Computed values

orthorhombic LiCa₂InGe₂ (Pnma)
functional: r²SCAN
band gap pressure coefficient: -10.1 meV/GPa
calculated band gap volume deformation potential: 0.49 eV
calculated hydrostatic deformation potential of the lowest direct gap (dE/d ln V): 0.49 eV
hydrostatic bulk modulus: 48.2 GPa

triclinic CoSn(SO₄)₂ (P-1)
functional: r2SCAN+U
band gap pressure coefficient: -27.0 meV/GPa
calculated band gap volume deformation potential: 1.42 eV
calculated hydrostatic deformation potential of the lowest direct gap (dE/d ln V): 1.38 eV
d(log moment)/d(log volume): 0.01
hydrostatic bulk modulus: 52.6 GPa

tetragonal AgCuAsO₄ (I-4)
functional: r²SCAN
band gap pressure coefficient: 31.9 meV/GPa
calculated band gap volume deformation potential: -1.54 eV
calculated hydrostatic deformation potential of the lowest direct gap (dE/d ln V): -1.68 eV
d(log moment)/d(log volume): 0.21
hydrostatic bulk modulus: 48.3 GPa

triclinic Cu₄NiSi₂S₇ (P1)
functional: r²SCAN
band gap pressure coefficient: -9.4 meV/GPa
calculated band gap volume deformation potential: 0.83 eV
calculated hydrostatic deformation potential of the lowest direct gap (dE/d ln V): 0.52 eV
d(log moment)/d(log volume): 0.27
hydrostatic bulk modulus: 88.3 GPa

triclinic Ca₅Mo₂N₇ (P-1)
functional: r²SCAN
band gap pressure coefficient: 0.4 meV/GPa
calculated band gap volume deformation potential: -0.04 eV
calculated hydrostatic deformation potential of the lowest direct gap (dE/d ln V): 0.04 eV
hydrostatic bulk modulus: 82.4 GPa

monoclinic Ca₂HfTiN₄ (P2/m)
functional: r²SCAN
band gap pressure coefficient: -7.9 meV/GPa
calculated band gap volume deformation potential: 1.46 eV
calculated hydrostatic deformation potential of the lowest direct gap (dE/d ln V): 1.46 eV
hydrostatic bulk modulus: 186 GPa

CaGa2SiN4 (I-42m)
functional: r²SCAN
band gap pressure coefficient: 38.8 meV/GPa
calculated band gap volume deformation potential: -5.56 eV
calculated hydrostatic deformation potential of the lowest direct gap (dE/d ln V): -3.11 eV
hydrostatic bulk modulus: 143 GPa

triclinic C₁₅H₁₁NO (P-1)
functional: r2SCAN+rVV10
band gap pressure coefficient: -89.4 meV/GPa
calculated band gap volume deformation potential: 1.12 eV
calculated hydrostatic deformation potential of the lowest direct gap (dE/d ln V): 1.12 eV
hydrostatic bulk modulus: 12.5 GPa

monoclinic NaSb (P2₁/c)
functional: r2SCAN+rVV10
band gap pressure coefficient: 22.5 meV/GPa
calculated band gap volume deformation potential: -0.53 eV
calculated hydrostatic deformation potential of the lowest direct gap (dE/d ln V): -1.20 eV
hydrostatic bulk modulus: 23.6 GPa

tetragonal Ba₁₃Sn₈Si₆As₂₂ (I-42m)
functional: r2SCAN+rVV10
band gap pressure coefficient: -66.4 meV/GPa
calculated band gap volume deformation potential: 2.49 eV
calculated hydrostatic deformation potential of the lowest direct gap (dE/d ln V): 2.12 eV
hydrostatic bulk modulus: 37.5 GPa

spinel Y2CdS4 (Fd-3m)
functional: r2SCAN+rVV10
band gap pressure coefficient: -12.5 meV/GPa
calculated band gap volume deformation potential: 0.88 eV
calculated hydrostatic deformation potential of the lowest direct gap (dE/d ln V): 0.88 eV
hydrostatic bulk modulus: 70.1 GPa

monoclinic KPrGeSe₄ (P2₁)
functional: r2SCAN+rVV10
remark: 4f levels left out
band gap pressure coefficient: -77.6 meV/GPa
calculated band gap volume deformation potential: 1.83 eV
calculated hydrostatic deformation potential of the lowest direct gap (dE/d ln V): 0.83 eV
hydrostatic bulk modulus: 23.5 GPa

Mg3WO6 (R-3)
functional: r²SCAN
band gap pressure coefficient: 13.0 meV/GPa
calculated band gap volume deformation potential: -1.90 eV
calculated hydrostatic deformation potential of the lowest direct gap (dE/d ln V): -2.21 eV
hydrostatic bulk modulus: 146 GPa

strontianite (strontium carbonate) (Pnma)
functional: r²SCAN
band gap pressure coefficient: -1.1 meV/GPa
calculated band gap volume deformation potential: 0.07 eV
calculated hydrostatic deformation potential of the lowest direct gap (dE/d ln V): -0.07 eV
hydrostatic bulk modulus: 62.0 GPa
observed: bulk modulus 59 GPa (strontianite (aragonite type), single crystal, 298 K, adiabatic, aggregate from single-crystal stiffnesses, Brillouin spectroscopy)

tetragonal Sr₃Cu₂Fe₂O₅Se₂ (I4/mmm)
functional: r²SCAN
band gap pressure coefficient: 52.5 meV/GPa
calculated band gap volume deformation potential: -4.99 eV
calculated hydrostatic deformation potential of the lowest direct gap (dE/d ln V): -5.10 eV
d(log moment)/d(log volume): 0.10
hydrostatic bulk modulus: 95.0 GPa

Bi2Ga4O9 (Pbam)
functional: r²SCAN
band gap pressure coefficient: -16.6 meV/GPa
calculated band gap volume deformation potential: 1.70 eV
calculated hydrostatic deformation potential of the lowest direct gap (dE/d ln V): 2.41 eV
hydrostatic bulk modulus: 103 GPa
observed: bulk modulus 102 GPa (synchrotron powder XRD in diamond anvil cell)

tetragonal Sr₃Fe₂O₅Br₂ (I4/mmm)
functional: r2SCAN+U+rVV10
band gap pressure coefficient: 4.1 meV/GPa
calculated band gap volume deformation potential: -0.17 eV
calculated hydrostatic deformation potential of the lowest direct gap (dE/d ln V): -0.28 eV
d(log moment)/d(log volume): 0.02
hydrostatic bulk modulus: 42.0 GPa

orthorhombic KScP₂S₆ (Fdd2)
functional: r2SCAN+rVV10
band gap pressure coefficient: 27.9 meV/GPa
calculated band gap volume deformation potential: -0.36 eV
calculated hydrostatic deformation potential of the lowest direct gap (dE/d ln V): -0.40 eV
hydrostatic bulk modulus: 12.9 GPa

τ-zirconium bis(monohydrogen orthophosphate)
functional: r²SCAN
band gap pressure coefficient: 74.6 meV/GPa
calculated band gap volume deformation potential: -5.12 eV
calculated hydrostatic deformation potential of the lowest direct gap (dE/d ln V): -5.38 eV
hydrostatic bulk modulus: 68.6 GPa

tetragonal BaCuSb (I4₁md)
functional: r2SCAN+rVV10
band gap pressure coefficient: 21.1 meV/GPa
calculated band gap volume deformation potential: -1.07 eV
calculated hydrostatic deformation potential of the lowest direct gap (dE/d ln V): -1.14 eV
hydrostatic bulk modulus: 50.9 GPa

tetragonal SrCaMnNbO₆ (I-4m2)
functional: r2SCAN+U
band gap pressure coefficient: -15.6 meV/GPa
calculated band gap volume deformation potential: 2.55 eV
calculated hydrostatic deformation potential of the lowest direct gap (dE/d ln V): 2.11 eV
d(log moment)/d(log volume): 0.21
hydrostatic bulk modulus: 164 GPa

Cs3GeTe3 (C2/c)
functional: r2SCAN+rVV10
band gap pressure coefficient: -56.6 meV/GPa
calculated band gap volume deformation potential: 0.74 eV
calculated hydrostatic deformation potential of the lowest direct gap (dE/d ln V): -0.47 eV
hydrostatic bulk modulus: 13.1 GPa

orthorhombic LiEuPSe₄ (Ama2)
functional: r2SCAN+rVV10
band gap pressure coefficient: -18.6 meV/GPa
calculated band gap volume deformation potential: 0.54 eV
calculated hydrostatic deformation potential of the lowest direct gap (dE/d ln V): 0.51 eV
d(log moment)/d(log volume): 0.02
hydrostatic bulk modulus: 28.9 GPa

FePS3 (C2/m)
functional: r2SCAN+rVV10
band gap pressure coefficient: -18.2 meV/GPa
calculated band gap volume deformation potential: 0.53 eV
calculated hydrostatic deformation potential of the lowest direct gap (dE/d ln V): 0.47 eV
d(log moment)/d(log volume): 0.05
hydrostatic bulk modulus: 29.2 GPa
observed: bulk modulus 61.1 GPa (low-pressure layered honeycomb phase, monoclinic, synchrotron powder XRD)

trigonal CaTiWO₆ (P-31c)
functional: r²SCAN
band gap pressure coefficient: 8.8 meV/GPa
calculated band gap volume deformation potential: -0.90 eV
calculated hydrostatic deformation potential of the lowest direct gap (dE/d ln V): -1.09 eV
hydrostatic bulk modulus: 103 GPa

trigonal SrTiIrO₆ (P312)
functional: r²SCAN
band gap pressure coefficient: -1.0 meV/GPa
calculated band gap volume deformation potential: 0.10 eV
calculated hydrostatic deformation potential of the lowest direct gap (dE/d ln V): 0.06 eV
d(log moment)/d(log volume): 0.06
hydrostatic bulk modulus: 96.2 GPa

BaZnSe2 (Pnma)
functional: r2SCAN+rVV10
band gap pressure coefficient: -71.7 meV/GPa
calculated band gap volume deformation potential: 2.96 eV
calculated hydrostatic deformation potential of the lowest direct gap (dE/d ln V): 2.96 eV
hydrostatic bulk modulus: 41.3 GPa

orthorhombic Ca₅Zr₃F₂₂ (P2₁2₁2)
functional: r²SCAN
band gap pressure coefficient: 10.2 meV/GPa
calculated band gap volume deformation potential: -0.92 eV
calculated hydrostatic deformation potential of the lowest direct gap (dE/d ln V): -0.88 eV
hydrostatic bulk modulus: 90.6 GPa

Tutton salt K₂Co(SeO₄)₂·6H₂O
functional: r2SCAN+U
band gap pressure coefficient: -56.4 meV/GPa
calculated band gap volume deformation potential: 1.49 eV
calculated hydrostatic deformation potential of the lowest direct gap (dE/d ln V): 1.63 eV
d(log moment)/d(log volume): -0.01
hydrostatic bulk modulus: 26.5 GPa

tetragonal CaAlGeF (P4/nmm)
functional: r²SCAN
band gap pressure coefficient: 35.3 meV/GPa
calculated band gap volume deformation potential: -2.20 eV
calculated hydrostatic deformation potential of the lowest direct gap (dE/d ln V): -2.22 eV
hydrostatic bulk modulus: 62.3 GPa

tetragonal AuInS₂ (I-42m)
functional: r2SCAN+rVV10
band gap pressure coefficient: 11.9 meV/GPa
calculated band gap volume deformation potential: -0.33 eV
hydrostatic bulk modulus: 27.6 GPa

triclinic C₃₂H₂₈F₆N₈O₄Zn (P-1)
functional: r2SCAN+rVV10
band gap pressure coefficient: -63.0 meV/GPa
calculated band gap volume deformation potential: 0.84 eV
calculated hydrostatic deformation potential of the lowest direct gap (dE/d ln V): 0.89 eV
hydrostatic bulk modulus: 13.3 GPa